crystal	symmetry	case	functional	remark	result	measured
WTiS3Se	P3m1	at 4.5 GPa	GFN1-xTB (tight binding)	-	N(E) within ~0.2 eV of EF 0.535 states/eV per atom	-
Zn4Se3Te	Cm	+1% uniaxial strain along [010]	Stillinger-Weber (force field)	-	strain energy 0.753 meV/atom; longitudinal stress in uniaxial tension (+) or compression (−) 0.987 GPa	-
tungsten trioxide	R-3c	-	DFT-PBE	-	ρ 6.851 g/cm3; mean NN distance 1.917 Å; cell length a 5.413 Å; lattice constant c 13.29 Å; ⟨d⟩ from the W site to its 6 NNs 1.917 Å	WO3 (P21/c): density 7.16 g/cm³ (crystalline, approximate)
WCrP2I2	P-6m2	in the WMoP2I2 lattice	LDA (VWN)	doubtful	N(E) within ~0.2 eV of EF 0.699 states/eV per atom	-
HgCd2STe2	P3m1	-	DFT-PBE	-	shear modulus (VRH average) 13.60 GPa; aggregate Young's modulus Y (VRH) 36.55 GPa; elastic modulus C11 60.36 GPa; elastic modulus C12 29.49 GPa; elastic modulus C13 25.94 GPa; elastic modulus C33 67.20 GPa	-
NaMgP	P63mc	-	DFT (LDA)	-	cell length a 4.245 Å; lattice constant c 9.028 Å; ρ 1.845 g/cm3; mean NN distance 2.610 Å; shortest Mg–X distance (X in the first shell) 2.481 Å; longest Mg bond length in the first coordination shell 2.481 Å	-
LiH	Fm-3m	+3.6% shear strain between [110] and [001]	DFT (r2SCAN)	-	theoretical bandgap energy 3.63 eV	-
germanium	Ia-3	-	GFN1-xTB (tight binding)	-	atomic volume 22.6 Å3/atom	Ge (Fd-3m): volume 22.64 Å³/atom (298 K, diffraction)
Mn7Co	Im-3m	-	PET-OMat-S (machine-learned potential)	-	shear modulus (VRH average) 33.78 GPa; aggregate Young's modulus Y (VRH) 93.20 GPa; elastic modulus C11 129.9 GPa; elastic modulus C12 128.5 GPa; elastic modulus C44 109.3 GPa; Poisson's ratio from the Hill-averaged bulk and shear moduli 0.380	-
Ba2Cu2PSb	P-6m2	-	PBE+D4	-	N(E) within ~0.2 eV of EF 0.212 states/eV per atom	-
Cd2STe	R3m	-	DFT-PBEsol	-	elastic modulus C44 12.51 GPa; Poisson's ratio from the Hill-averaged bulk and shear moduli 0.360; longitudinal sound velocity vl (polycrystalline) 3.553 km/s; S-wave velocity of the polycrystalline material 1.661 km/s; Debye temperature derived from elastic moduli 180.7 K	-
Sn2GeSi5	Cm	+2% uniaxial strain along [100], other dimensions held	DFT-PBEsol	-	theoretical bandgap energy 0.00 eV	-
Cr2PAs	Pmn2_1	under uniaxial strain of +3% in the [010] direction	DFT (LDA)	-	N(E) within ~0.2 eV of EF 0.935 states/eV per atom; near-EF spin polarization 38.57 %; maximum site-projected spin moment 1.050 μ_B	-
AsRuO3	R3m	(0001) biaxial strain, ε = -1.6%	DFT (LDA)	-	N(E) within ~0.2 eV of EF 0.620 states/eV per atom; strain energy 4.128 meV/atom; mean biaxial stress (tension positive) -3.128 GPa	-
MgSnO2	P4mm	-	PBE+D3(BJ)	-	atomic volume 17.1 Å3/atom	-
Sr2ZrPbO6	P4/mmm	-	DFT-PBEsol	-	ρ 6.489 g/cm3; mean NN distance 2.246 Å; cell length a 4.185 Å; lattice constant c 8.322 Å; ⟨d⟩ from the Zr site to its 6 NNs 2.075 Å	-